Formula; Space group; Case; Method; Remark; Result; expt.
InGa5As6; P-4m2; -; r²SCAN; -; atomic volume 23.7 Å³ per atom; -
trigonal BaBiSbO6; P312, no. 149; -; HSE; -; calculated energy band gap 3.26 eV; -
tetragonal MgAu2Ga; P4/mmm, no. 123; -; HSE; -; calculated energy band gap 0.00 eV; -
cubic Mg2ScZn; F-43m, no. 216; -; LDA; -; atomic volume 18.3 Å³ per atom; -
triclinic Ag2HgBr2I2; P1, no. 1; -; r²SCAN; -; conduction-band effective mass 0.28 mₑ; -
trigonal Zr4In2BC; P-3m1, no. 164; -; GGA-PBEsol; -; electrical resistivity at 300 K 31.7 uOhm cm; -
tetragonal AgHg2ScSe4; I-42m, no. 121; lattice parameters set to AgHg2AlSe4 values; CAM-B3LYP; -; calculated energy band gap 3.99 eV; -
rhombohedral CsAg2CeCl6; R3, no. 146; -; MGGAC; -; magnetic moment per atom 0.10 μB per atom; -
tetragonal YV2Sn2; I4/mmm, no. 139; lattice parameters set to YV2Ge2 values; GGA-PBEsol; without LO-TO splitting; highest phonon wavenumber at q = 0 (without LO–TO splitting) 355 cm-1; -
FeMn3B2; Fmm2; +2% biaxial strain in the (001) plane, other dimensions held; GGA-PBEsol; -; "mean density of states in a window of roughly ±0.2 eV centred on EF 1.145 states/eV per atom; strain energy 15.29 meV atom⁻¹; mean in-plane stress σ∥ (positive = tensile) 13.49 GPa"; -
Co2HfGa; P4/mmm; -; r2SCAN+rVV10; -; mean density of states in a window of roughly ±0.4 eV centred on EF 0.651 states/eV per atom; -
orthorhombic ordered Cd0.8Hg0.2S0.8Te0.2; Imm2, no. 44; biaxial ε∥ = -2%, (001) plane; DD-r2SCANH+SOC; -; calculated energy band gap 1.09 eV; -
trigonal ordered In0.5Ga0.5Bi; P3m1, no. 156; -; GGA-PBEsol; "doubtful: the k-mesh, or the interpolation on it, may be too coarse; metallic, and in good metals electrons carry most of the heat; the lattice part leaves out scattering by electrons, so may be too high"; "average κL at 300 K 2.116 W/(m K); 300 K lattice thermal conductivity (LTC) transverse to the c axis 2.292 W/(m K); c-axis lattice thermal conductivity at 300 K 1.765 W/(m K); κl,avg (300 K, no isotope scattering) 2.121 W/(m K)"; -
tetragonal Al2CO; I-42d, no. 122; uniaxial strain ε = +2% along [100]; r²SCAN; -; "strain energy 1.432 meV atom⁻¹; axial stress under uniaxial loading (tensile positive) 2.196 GPa"; -
cubic Na2LiMoF6; Fm-3m, no. 225; -; LDA; -; maximum site-projected spin moment 2.501 μ_B; -
tetragonal In2Pd3Zn; P4/mmm, no. 123; -; r2SCAN+rVV10; -; calculated energy band gap 0.00 eV; -
Ag3AlGa2O6; C2/m; -; DD-r2SCANH; -; calculated energy band gap 2.82 eV; -
tetragonal MgLaZn2Ga; I-4m2, no. 119; -; PET-OMat-S (machine-learned potential); -; incompressibility 58 GPa; -
orthorhombic BiNbO4; Cmc21, no. 36; -; GGA-PBEsol; without LO-TO splitting; highest phonon wavenumber at q = 0 (without LO–TO splitting) 857 cm-1; BiNbO4 (Pnna): highest zone-centre phonon 894 cm⁻¹ (powder, Raman scattering at room temperature)
rhombohedral Mg2Sc3AlO8; R-3m, no. 166; -; PET-MAD-S 1.6 (machine-learned potential); -; incompressibility 161 GPa; -
tetragonal MgGa2SiP4; I-42m, no. 121; -; r²SCAN; -; "ρ 3.183 g/cc; mean nearest-neighbour distance 2.315 Å; a 5.560 Å; unit-cell parameter c 10.66 Å; mean bond length between the P site and its 4 nearest neighbours 2.378 Å"; -
orthorhombic TaNb2N3; Amm2, no. 38; -; BLYP; -; mean density of states in a window of roughly ±0.2 eV centred on EF 0.103 states/eV per atom; -
Cs2Y2MgCdSe6; Amm2; -; PET-MAD-S 1.6 (machine-learned potential); without LO-TO splitting; highest phonon wavenumber at q = 0 (without LO–TO splitting) 335 cm-1; -
NiAs-type AlAs; -; -; AM05; without LO-TO splitting; highest phonon wavenumber at q = 0 (without LO–TO splitting) 394 cm-1; AlAs (zinc blende, F-43m): highest zone-centre phonon 363 cm⁻¹ (Raman)
rhombohedral RbCeS2; R-3m, no. 166; uniaxial strain ε = +2.4% along [1-100]; B1WC; -; atomic volume 29.3 Å³ per atom; unstrained RbCeS2 (R-3m): volume 29.77 Å³/atom (293 K, diffraction)
Ti2PdAl3; R-3m; on the lattice of Zr2PdAl3; PBEsol+DMFT; -; "maximum dynamically screened moment of a d shell in the paramagnetic state 0.590 μ_B; max. instantaneous d moment 1.734 μ_B; ratio of the quasiparticle effective mass to the band mass 1.469"; -
monoclinic HfSn5Se12; C2, no. 5; -; GGA-PBEsol; doubtful: the cell and its end members may not have kept one structure; energy of mixing ΔE_mix (reference states: SnSe2 and HfSe2, both in space group Fdd2) 48.20 meV atom⁻¹; -
rhombohedral GaS; R-3m, no. 166; under +2.25% shear between [11-20] and [0001]; PBEsol+D3(BJ); -; softest optical mode frequency at q = 0 (negative if unstable) 70.04 cm-1; -
SrPtZn; P63/mmc; -; HSE12; -; calculated energy band gap 0.00 eV; -
V4Au; I4/m; -; r²SCAN; -; mean density of states in a window of roughly ±0.2 eV centred on EF 1.017 states/eV per atom; -
monoclinic ordered AgIn0.5Al0.5SSe; C2, no. 5; -; M06-2X; -; calculated energy band gap 4.55 eV; -
trigonal Ba3SrTa2O9; P-3m1, no. 164; (10-10)-plane biaxial strain: +2.4%, cell clamped out of plane; r²SCAN; -; softest optical mode frequency at q = 0 (negative if unstable) -78.72 cm-1; -